DFT results

r2SCAN+D4 run on rhombohedral platinum(IV) selenide (space group R-3m) finished: cell volume per atom = 25 Å³ per atom; vs experiment: PtSe2 (P-3m1): volume = 20.18 Å³/atom (diffraction)
r2SCAN meta-GGA run on trigonal SnSbTe (space group P3m1) finished: cell volume per atom = 33 Å³ per atom
HSE06 hybrid DFT run on monoclinic TlGa3O6 (space group Cm) finished: magnetic moment per atom = 0.0 μB per atom
r2SCAN+rVV10 run on orthorhombic Ag2SiP2 (space group Ibam) finished: cell volume per atom = 19 Å³ per atom
r2SCAN+rVV10 run on tetragonal rubidium cadmium tribromide (space group I4/mcm) finished: calculated bandgap energy = 2.1 eV
r2SCAN meta-GGA run on orthorhombic Na2AgAs (space group Cmcm) finished: cell volume per atom = 23 Å³ per atom; vs experiment: Na2AgAs (C2221): volume = 22.60 Å³/atom (diffraction)
r2SCAN+rVV10 run on trigonal YZnSbTe (space group P3m1) finished: cell volume per atom = 29 Å³ per atom
r2SCAN meta-GGA run on rhombohedral MoSe2S2 (space group R-3) finished: hyperbolic window width ΔE = 0.06 eV, CIE 1976 a,b chroma = 10, L* value = 49, CIELAB red–green component = 10, colour coordinate b* = -1, lowest plasma energy Ep over electric-field directions = 0.17 eV
HSE06 hybrid DFT run on orthorhombic SiNF (space group Pca2_1) finished: calculated Eg^dir = 7.49 eV
HSE06 hybrid DFT run on Hg3PtSe2F6 (space group P-3m1) finished: calculated bandgap energy = 3.1 eV
HSE06 hybrid DFT run on tetragonal Li2HgGeTe4 (space group I-4) finished: magnetic moment per atom = 0.0 μB per atom
r2SCAN+rVV10 run on tetragonal PdP4S5 (space group P4_2/mnm) finished: E_form = -0.3 eV/atom
r2SCAN meta-GGA run on tetragonal barium selenate (space group I4_1/a) finished: magnetic moment per atom = 0.0 μB per atom
r2SCAN+rVV10 run on monoclinic LiBa2Bi3 (space group P2_1/m) finished: cell volume per atom = 37 Å³ per atom
r2SCAN, from the optical spectrum run on LiCaAu2 (space group Fm-3m) finished: Drude plasma frequency = 6.03 eV
r2SCAN, from the optical spectrum run on tetragonal NaMg2Pd2Pt (space group P4/mmm), wavelength: 633, thickness: 10 finished: Drude plasma frequency = 6.11 eV